First-principles data

Compound, Space group, System, Functional, Volume [A^3/atom], measured
Cu2CdGeTe4, I-42m, at 1 GPa, r2SCAN, 28.1, -
Mg4PbSeTe4, "I4/mmm, #139", at 6 GPa, PET-MAD-S 1.6 (machine-learned potential), 24.4, -
AgZnPd10, "C2/m, #12", -, PBEsol, 14.6, -
magnesium orthogermanate, "Fd-3m, #227", +3.6% uniaxial strain along [001], PET-OMAD-S (machine-learned potential), 10.3, unstrained Mg2GeO4 (Fd-3m): volume = 10.01 Å³/atom (diffraction)